When O4Sr2Ti (I4/mmm) is measured, the volume is 13.58 Å³/atom (diffraction). PET-MAD-S 1.6+D3(BJ) (machine-learned potential) predicts that Ruddlesden-Popper O<sub>4</sub>Sr<sub>2</sub>Ti in I4/mmm has a volume of 13.5 Å³ per atom.

MACE-MPA-0 (machine-learned potential) predicts that LuO<sub>7</sub>Si<sub>2</sub>Y in C2 has a bulk modulus of 142 GPa.